MgPt2 in Fd-3m
functional: DFT-PBEsol
energy of formation: -0.51 eV/atom

rhombohedral ordered Na0.5Li0.5CaCl3 in R3
functional: DFT-HSE06
energy of formation: -2.28 eV/atom

rhombohedral LiScO2 in R-3m
functional: DFT-HSE06
calculated smallest direct gap: 5.418 eV
hole mass (harmonic mean over directions): 1.106 m_e

monoclinic Cs2SiS3 in C2/m
functional: DFT-PBEsol
elastic Debye temperature: 152.2 K

monoclinic SiSSe in P2_1/c, -1% uniaxial strain along [001]
functional: LC-ωPBE
onset of strong absorption (10 per μm): 9.163 eV
reflectance at 589 nm: 9.246 %
refractive index at 589 nm: 1.874
extinction coefficient at 589 nm: 0.000
refractive index at 193 nm: 2.074
extinction coefficient at 193 nm: 0.000

trigonal Co3Zn2Ge in P-3m1
functional: optPBE-vdW
density of states within about 0.2 eV of the Fermi level: 0.444 states/eV per atom

Ga6AsSb5 in Pmm2
functional: DFT-PBEsol
bulk modulus: 53 GPa

Fe3Ge in Pm-3n
functional: DFT-r2SCAN
net moment: 1.99 μB/atom
measured: Fe3Ge (Ni3Sn type (D019), P63/mmc): saturation moment per atom 1.65 μB (extrapolated to 0 K)

monoclinic In2Ga3AlAs6 in C2, C2 order with 36% unlike pairs
functional: DFT-HSE06
remark: doubtful: it includes the strain energy of another functional's geometry
energy relative to the C222 order: -1.034 meV/atom

RuCu2O2F4 in C2/m
functional: SevenNet-0 (machine-learned potential)
lowest optical phonon at the zone centre (negative if imaginary): 60.99 cm⁻¹

tetragonal Nb3As2 in P4/m
functional: rSCAN
remark: doubtful: it includes the strain energy of another functional's geometry
energy of formation: -0.69 eV/atom

orthorhombic ordered Sc2SSe0.5Te1.5 in Imm2
functional: BEEF-vdW
volume: 24.9 Å³/atom

MgScRhPt in P42/mmc
functional: HSE12s
density of states within about 0.4 eV of the Fermi level: 0.238 states/eV per atom

orthorhombic TaRuAl in Amm2
functional: DFT-r2SCAN
volume: 15.4 Å³/atom

hexagonal TiPdS2 in P-6m2
functional: DFT-HSE06
remark: without LO-TO splitting
top optical phonon: 482 cm-1

monoclinic Sr2CaZr3O9 in Pm
functional: DFT-r2SCAN
calculated smallest direct gap: 4.413 eV

tetragonal PdPtLiZn in I4/mmm
functional: r2SCAN+SOC
calculated band gap: 0.00 eV

rhombohedral Ta2W3Mo2 in R-3m
functional: DFT-PBEsol
bulk modulus: 280 GPa

As4Te3 in R-3m
functional: DFT-r2SCAN
density of states within about 0.2 eV of the Fermi level: 0.068 states/eV per atom

CdHg7S6Se2 in P3m1
functional: MACE-MPA-0 (machine-learned potential)
remark: without LO-TO splitting
top optical phonon: 263 cm-1

Sn3S3Se2Te in P3m1, +1.6% biaxial strain in the (0001) plane
functional: r2SCAN+D3(BJ)
volume: 26.0 Å³/atom

Zr2TiSi2 in P4/mbm
functional: OFR2
volume: 17.4 Å³/atom

monoclinic In3Ga2AlP6 in Pm, +6.75% shear strain between [010] and [100]
functional: GW (G0W0@PBEsol)
calculated smallest direct gap: 1.486 eV

monoclinic ZrV2Se4 in Cm
functional: DFT (LDA)
density of states within about 0.2 eV of the Fermi level: 0.609 states/eV per atom
largest spin moment on one atom: 2.182 μB

trigonal Co2SbO6 in P-31m
functional: r2SCAN+rVV10
net moment: 0.11 μB/atom

tetragonal CoPt2Pd2 in I4/mmm
functional: DFT-r2SCAN
density of states within about 0.2 eV of the Fermi level: 0.914 states/eV per atom
spin polarisation near the Fermi level: -56.64 %
largest spin moment on one atom: 2.287 μB

hexagonal Sc6CoSe2 in P-62m
functional: mBEEF
energy of formation: -0.78 eV/atom

hexagonal SrAu2 in P6/mmm
functional: OFR2
energy of formation: -0.72 eV/atom

ZnSb2O6 in P-31m
functional: DFT-r2SCAN
volume: 11.6 Å³/atom
measured: ZnSb2O6 (P42/mnm): volume 11.19 Å³/atom (diffraction)

C7H6FN3O4S2 in P1, -1.2% biaxial strain in the (001) plane
functional: rVV10
remark: doubtful: the cell isn't fully relaxed
calculated smallest direct gap: 3.396 eV

1T-Nb2CS2
functional: r2SCAN+D3(BJ)
density of states within about 0.2 eV of the Fermi level: 0.288 states/eV per atom

rhombohedral MgFeSn2O6 in R3
functional: DFT-r2SCAN
density of states within about 0.2 eV of the Fermi level: 0.496 states/eV per atom
spin polarisation near the Fermi level: -96.99 %
largest spin moment on one atom: 3.588 μB